{"formula": "B1 DyAs", "xc": "BEEF-vdW", "volume [Å³/atom]": 24.8, "lab value": "volume = 24.14 Å³/atom (diffraction)"}
{"formula": "sylvanite AuAgTe4", "xc": "r2SCAN+rVV10", "crystal cohesive energy [eV atom⁻¹]": 2.91}
{"formula": "monoclinic Sb5O7I", "sg": "P21/c, no. 14", "case": "at the r2SCAN+rVV10 geometry", "xc": "DD-r2SCANH with spin-orbit coupling", "calculated direct gap Eg^dir [eV]": 3.99, "lab value": "optical gap = 3.3 eV (2MC, single crystal, 298 K, optical absorption edge)"}
{"formula": "monoclinic EuKSiS4", "sg": "P21, no. 4", "xc": "PBE+D3", "spin moment per Eu atom [Bohr magnetons]": 6.36}